DFT results

DFT (r2SCAN) predicts that Hf₂TaC₃ in P3̄m1 has a V/N of 12.0 Å³ per atom.
In experiments on VPt2 (Immm), the volume is 14.39 Å³/atom (diffraction). DFT (LDA) predicts that VPt₂ in I4/mmm has a V/N of 14.3 Å³ per atom.
DFT (r2SCAN) gives CsIF₆ in R3̄ (-1% biaxial strain in the (10-10) plane) a V/N of 18.6 Å³ per atom.
PET-OMat-S (machine-learned potential) gives SbRh₃ in Pm3̄m (+2.4% biaxial strain in the (001) plane) a V/N of 15.9 Å³ per atom.
EAM (force field) predicts that CuAl₇ in Cmmm has a V/N of 16.0 Å³ per atom.
Experiment gives unstrained SrAl4O7 (C2/c) a volume of 13.03 Å³/atom (diffraction). rigid-ion Morse (force field) gives SrAl₄O₇ in C2/c (-2% uniaxial strain along [010]) a V/N of 12.4 Å³ per atom.
PET-OMAD-S (machine-learned potential) gives WTaAl6 in C2/m a V/N of 15.2 Å³ per atom.
optB88-vdW predicts that Mg5ZnO6 in P2/m has a V/N of 9.7 Å³ per atom.
In the lab, unstrained MoO3 (Pnma) shows a volume of 12.69 Å³/atom (diffraction). DFT (LDA) gives MoO₃-II (+4.5% biaxial strain in the (001) plane) a V/N of 12.2 Å³ per atom.
DFT (LDA) predicts that CdHgZnS₃ in Imm2 has a V/N of 22.5 Å³ per atom.
DFT (PBEsol) predicts that ZnGeIn₄O₈ in R3m has a V/N of 13.2 Å³ per atom.
HSE06+D3(BJ) predicts that Li₂CS₃ in P2₁/m has a V/N of 18.4 Å³ per atom.
DFT (r2SCAN) predicts that HfZr₂C₃ in P3m1 (+1.6% biaxial strain in the (0001) plane) has a V/N of 16.5 Å³ per atom.
vdW-DF3-opt1 gives TaNb₂Mo in Immm a V/N of 17.0 Å³ per atom.
DFT (LDA) predicts that CdIn₂SiN₄ in I4̄2m (at 15 GPa) has a V/N of 12.3 Å³ per atom.
optPBE-vdW gives InGa₅Bi₆ in P3m1 a V/N of 35.1 Å³ per atom.
hybrid DFT (HSE06) gives TaNb₂Cr₂Mo in Cmmm (-1.2% biaxial strain in the (010) plane) a V/N of 15.1 Å³ per atom.
DFT (r2SCAN) predicts that MgIrGa in I4mm has a V/N of 15.1 Å³ per atom.
PET-MAD-S 1.6 (machine-learned potential) gives HfCu₃SeS₃ in R3m a V/N of 21.5 Å³ per atom.
HSE12 gives Ge₇C in Amm2 (-0.8% biaxial strain in the (001) plane) a V/N of 19.6 Å³ per atom.
DFT (LDA) predicts that RbBrF₆ in R3̄m has a V/N of 14.0 Å³ per atom.
PET-MAD-S 1.6 (machine-learned potential) gives AgTlInAlF₆ in F4̄3m a V/N of 15.2 Å³ per atom.
hybrid DFT (HSE06) gives LiTlSSe in Cc a V/N of 25.4 Å³ per atom.
In experiments on unstrained ZrNi2Si2 (I4/mmm), the volume is 13.61 Å³/atom (diffraction). HSE12s predicts that ZrNi₂Si₂ in I4/mmm (-2.25% biaxial strain in the (110) plane) has a V/N of 13.1 Å³ per atom.
DFT (PBEsol) predicts that KIrS₂ in P3m1 has a V/N of 21.3 Å³ per atom.
In experiments on SiSe2 (Ibam), the volume is 28.25 Å³/atom (diffraction). PET-OMat-S (machine-learned potential) predicts that SiSe₂ in P4₁2₁2 has a V/N of 22.0 Å³ per atom.
rev-vdW-DF2 gives NiRhPt₄Al₆ in I4/mmm a V/N of 14.2 Å³ per atom.
hybrid DFT (HSE06) gives Fe₂RuAl₃ in P4/mmm (remark: doubtful: it relaxed to a cell whose proportions differ from the given one's by over 8%) a V/N of 13.3 Å³ per atom.
Measurements on Ti2N (P42/mnm) find a volume of 12.37 Å³/atom (diffraction). DFT (r2SCAN) gives epsilon-Ti₂N in P4₂/mnm a V/N of 12.3 Å³ per atom.
DFT (r2SCAN) gives La₂Y₂PSbBi₂ in P2/m (-1.2% biaxial strain in the (100) plane) a V/N of 31.1 Å³ per atom.
vdW-DF3-opt1 predicts that Ba₂SrBr₆ in P6̄2m has a V/N of 31.3 Å³ per atom.
DFT (PBEsol) gives Ba₂Ag₂PAs in Amm2 a V/N of 25.9 Å³ per atom.